Calculated properties

Within HSE06, Al3P2As [P2_1, #4] is found to have a calculated largest gap near E_F of 2.499 eV and a calculated ε(lowest unoccupied) − ε(highest occupied) of 2.499 eV.
Ge2Bi2Te5 [P1, #1] was studied in PBEsol, where its calculated largest gap near E_F equals 0.271 eV and its calculated ε(lowest unoccupied) − ε(highest occupied) equals 0.271 eV.
Within DD-r2SCANH, Cd5ZnSe5Te [P1, #1] is found to have a calculated largest gap near E_F of 1.648 eV and a calculated ε(lowest unoccupied) − ε(highest occupied) of 1.648 eV.
Within HSE12, a free-standing 2D crystal of PtS2 is found to have a calculated largest gap near E_F of 3.072 eV and a calculated ε(lowest unoccupied) − ε(highest occupied) of 3.072 eV.
Within mBEEF, a neutral vacant antimony site (Va_Sb) (site 1 of 2) in Sb2SnSe5 [P1, #1] (32-atom host supercell) is found to have a calculated largest gap near E_F of 0.985 eV and a calculated ε(lowest unoccupied) − ε(highest occupied) of 0.668 eV.
Al substituting for Hg in Rb2K2HgP2 [R-3m] (1 in 4) was studied in HSE06, where its calculated largest gap near E_F equals 0.816 eV and its largest local magnetic moment (spin contribution) equals 0.016 μB.
Within r2SCAN+D3(BJ)+SOC, B4PAsSb2 [Pmm2] is found to have a calculated largest gap near E_F of 0.281 eV and a calculated ε(lowest unoccupied) − ε(highest occupied) of 0.281 eV.
Within r²SCAN, chalcopyrite CuInS2 [I-42d] is found to have a calculated largest gap near E_F of 0.386 eV and a calculated ε(lowest unoccupied) − ε(highest occupied) of 0.386 eV. Experimentally, CuInS2 (I-42d) has a band gap of 1.5 eV (optical absorption and thermoreflectance).
A neutral vacant chlorine site (Va_Cl) in elpasolite Cs2NaBiCl6 (30-atom host supercell) was studied in r²SCAN, where its calculated largest gap near E_F equals 2.107 eV and its calculated ε(lowest unoccupied) − ε(highest occupied) equals 1.058 eV. Measurements on undoped Cs2NaBiCl6 (Fm-3m) find an optical gap of 3.42 eV (UV-vis absorption).
A neutral vacant sulfur site (Va_S) in K2PbSSe [P-1, #2] (30-atom host supercell) was studied in HSE12s, where its calculated largest gap near E_F equals 1.001 eV and its calculated ε(lowest unoccupied) − ε(highest occupied) equals 1.001 eV.
Within HSE06, InAlS3 [P6_3/mmc, #194] is found to have a calculated largest gap near E_F of 2.163 eV and a calculated ε(lowest unoccupied) − ε(highest occupied) of 2.163 eV.
Within r2SCAN0, rubidium at the francium position (Rb_Fr) (next to 3 Cl and 3 H) in Fr3HCl2 [P-3m1, #164] (substituted fraction x = 1/12) is found to have a calculated largest gap near E_F of 4.505 eV and a calculated ε(lowest unoccupied) − ε(highest occupied) of 4.505 eV.
Within RS-DDH, Zr2TiSiO8 [Cmm2, #35] is found to have a calculated largest gap near E_F of 4.227 eV and a calculated ε(lowest unoccupied) − ε(highest occupied) of 4.227 eV.
MgB4 [Pnma, #62] was studied in HSE06, where its calculated largest gap near E_F equals 0.692 eV and its calculated ε(lowest unoccupied) − ε(highest occupied) equals 0.692 eV.
Within HSE06, Zn8BS9 [Cm, #8] (closely spaced impurity pair) is found to have a calculated largest gap near E_F of 2.853 eV and a calculated ε(lowest unoccupied) − ε(highest occupied) of 0.133 eV.
KPF6 [R-3, #148] was studied in r²SCAN, where its calculated largest gap near E_F equals 8.606 eV and its calculated ε(lowest unoccupied) − ε(highest occupied) equals 8.606 eV.
Within DD-r2SCANH, a neutral vacant magnesium site (Va_Mg) in MgZnSiO4 [Pmc2_1, #26] (28-atom host supercell) (remark: doubtful: a hybrid seldom loses a moment, so this one has probably kept a false state from its start) is found to have a calculated largest gap near E_F of 4.654 eV, a calculated ε(lowest unoccupied) − ε(highest occupied) of 1.541 eV, a net spin magnetization integrated over the cell of 0.000 μB and a largest local magnetic moment (spin contribution) of 0.598 μB.
Selenium at the oxygen position (Se_O) (site 2 of 5) in coesite (SiO2) (substituted fraction x = 1/16) was studied in sX-LDA, where its calculated largest gap near E_F equals 4.647 eV and its calculated ε(lowest unoccupied) − ε(highest occupied) equals 4.647 eV. Experiment gives undoped SiO2 (phase not stated) a band gap of 9.0 eV (indirect).
Yttrium at the lanthanum position (Y_La) in La3Cu3Sb4 [I-43d, #220] (substituted fraction x = 1/12) was studied in RS-DDH, where its calculated largest gap near E_F equals 0.398 eV and its calculated ε(lowest unoccupied) − ε(highest occupied) equals 0.398 eV.
A neutral vacant germanium site (Va_Ge) (site 5 of 6) in SnGe6STe6 [Cm, #8] (42-atom host supercell) was studied in HSE06, where its calculated largest gap near E_F equals 0.772 eV and its calculated ε(lowest unoccupied) − ε(highest occupied) equals 0.020 eV.
GaAl3B4CN7 [P1, #1] (intermediate defect pair) was studied in HSE06 (remark: doubtful: the cells may differ in a second way, such as a distortion that only some of them made, so their differences needn't come from the stated change), where its calculated largest gap near E_F equals 3.000 eV and its calculated ε(lowest unoccupied) − ε(highest occupied) equals 3.000 eV.
A neutral H interstitial in Rb2Ba3Cu2Sb2S10 [C2/m] (38-atom cell) was studied in PBEsol (remark: doubtful: it relaxed to a cell whose proportions differ from the given one's by over 8%), where its calculated largest gap near E_F equals 1.151 eV and its calculated ε(lowest unoccupied) − ε(highest occupied) equals 0.000 eV.
ordered Pb2SnSe2.5Te0.5 [P3m1, #156] was studied in HSEsol, where its calculated largest gap near E_F equals 0.561 eV and its calculated ε(lowest unoccupied) − ε(highest occupied) equals 0.561 eV.
Ga2AsSb [Pmn21] was studied in evGW0@r2SCAN, where its calculated largest gap near E_F equals 0.917 eV and its calculated ε(lowest unoccupied) − ε(highest occupied) equals 0.917 eV. Experimentally, GaAs0.5Sb0.5 (alloy, F-43m) has a band gap of 0.81 eV.